Crystal & Space group & Case & Functional & Result & observed \\
\hline
Ir2Sc2O7 & Fd-3m, No. 227 & vanadium dopant on an Ir site, 1 out of 8 & r²SCAN & lattice constant a 9.833 Å; mean distance from the doped site to its 6 nearest neighbours 1.879 Å; change in volume per atom -0.605 % & - \\
rutile germania & - & - & HSE & lattice constant a 4.409 Å; lattice constant c 2.862 Å & a = 4.396 Å (298 K, X-ray powder diffraction) \\
rock-salt indium(III) arsenide & Fm-3m, No. 225 & S dopant on an As site, 1 out of 16 & r²SCAN & lattice constant a 5.677 Å; mean distance from the doped site to its 6 nearest neighbours 2.830 Å; change in volume per atom -0.378 % & - \\
Y6ScInN8 & P2/m & - & r²SCAN & lattice constant a 5.926 Å; lattice constant b 3.414 Å; lattice constant c 11.23 Å & - \\
Ga3Zn3Mg10 & P-62m, No. 189 & Sn dopant on a Mg site (next to 3 Ga, 2 Mg and 3 Zn), 1 out of 20 & r²SCAN & lattice constant a 7.990 Å; lattice constant c 5.696 Å; mean distance from the doped site to its 8 nearest neighbours 2.879 Å; change in volume per atom 0.863 % & - \\
Ti2Rh6B & Fm-3m & Ta substituting for Ti, 1 in 8 & r²SCAN & lattice constant a 7.844 Å; mean distance from the doped site to its 12 nearest neighbours 2.771 Å; change in volume per atom 0.354 % & - \\
tetragonal iron disilicide & - & Sc dopant on a Fe site, 25% Sc doping & GGA-PBEsol & lattice constant a 2.835 Å; lattice constant c 5.190 Å; mean distance from the doped site to its 8 nearest neighbours 2.577 Å; change in volume per atom 14.09 % & - \\
AgBaSb & P-6m2, No. 187 & Sn dopant on a Sb site (site 2 of 2), 1 out of 12 & r²SCAN & lattice constant a 4.833 Å; lattice constant c 14.23 Å; mean distance from the doped site to its 3 nearest neighbours 2.752 Å; change in volume per atom 0.290 % & - \\
HgPb2O2Cl2 & C2/m, No. 12 & - & r²SCAN & lattice constant a 11.90 Å; lattice constant b 3.927 Å; lattice constant c 7.978 Å; density 7.646 g/cm³; mean distance to the nearest neighbour 2.427 Å; β of the conventional cell 123.2 ° & - \\
Mg2Cd5STe6 & Cm & Br substituting for Te (site 5 of 6), 1 in 12 & r²SCAN & lattice constant a 32.56 Å; lattice constant b 4.589 Å; lattice constant c 6.390 Å; mean distance from the doped site to its 4 nearest neighbours 2.975 Å; change in volume per atom 0.951 % & - \\
Ru2B3 & P6_3/mmc, No. 194 & Cl dopant on a B site (6-fold site), 1 out of 24 & r²SCAN & lattice constant a 2.949 Å; lattice constant c 12.78 Å; mean distance from the doped site to its 6 nearest neighbours 2.289 Å; change in volume per atom 2.873 % & - \\
Cs4ZnAs2 & R-3m & - & HSE & lattice constant a 6.309 Å; lattice constant c 28.42 Å; density 3.797 g/cm³; mean distance to the nearest neighbour 3.105 Å; shortest distance between two atoms 2.312 Å & - \\
InTi4C2P & P-6m2, No. 187 & Mg dopant on a Ti site (site 2 of 2), 1 out of 16 & r²SCAN & lattice constant a 3.168 Å; lattice constant c 12.85 Å; mean distance from the doped site to its 3 nearest neighbours 2.257 Å; change in volume per atom 0.908 % & - \\
Cd5MgS4Te2 & Cm, No. 8 & - & r²SCAN & lattice constant a 15.88 Å; lattice constant b 4.306 Å; lattice constant c 10.19 Å & - \\
HfZr2TiSi8 & Amm2 & - & r²SCAN & lattice constant a 7.271 Å; lattice constant b 3.641 Å; lattice constant c 14.50 Å & - \\
Al4CuNi2Pt & P4mm, No. 99 & Zn dopant on an Al site (next to 6 Al and 8 Ni), 1 out of 16 & r²SCAN & lattice constant a 2.954 Å; lattice constant c 11.64 Å; mean distance from the doped site to its 14 nearest neighbours 2.681 Å; change in volume per atom -0.058 % & - \\
Cu12Pt3Rh & P4/mmm, No. 123 & - & r²SCAN & lattice constant a 3.676 Å; lattice constant c 14.68 Å & - \\
cesium hydride & P-6m2, No. 187 & Rb dopant on a Cs site, 1 out of 18 & r²SCAN & lattice constant a 4.300 Å; lattice constant c 3.923 Å; mean distance from the doped site to its 6 nearest neighbours 3.083 Å; change in volume per atom -0.946 % & - \\
Sn4W8TeS15Se8 & P1, No. 1 & - & r2SCAN+rVV10 & lattice constant a 9.165 Å; lattice constant b 9.416 Å; lattice constant c 9.418 Å & - \\
Cu3AlS4 & I-42m & - & r²SCAN & lattice constant a 5.212 Å; lattice constant c 10.54 Å & - \\
FeNi6Ge & P4/mmm & Pt substituting for Fe, 1 in 4 & r²SCAN & lattice constant a 3.550 Å; lattice constant c 7.053 Å; mean distance from the doped site to its 12 nearest neighbours 2.539 Å; change in volume per atom 1.214 % & - \\
BiZnTi6 & Pm-3, No. 200 & - & r²SCAN & lattice constant a 5.175 Å & - \\
Cu3Co2Hf3 & P-62m, No. 189 & - & r²SCAN & lattice constant a 6.636 Å; lattice constant c 3.188 Å; density 11.53 g/cm³; mean distance to the nearest neighbour 2.561 Å; mean distance from Cu to its 12 nearest neighbours 2.837 Å & - \\
Ag2Ba2SeTeF2 & P4mm, No. 99 & - & HSE & lattice constant a 4.446 Å; lattice constant c 9.670 Å; density 6.385 g/cm³; mean distance to the nearest neighbour 2.738 Å; mean distance from Ba to its 4 nearest neighbours 2.665 Å & - \\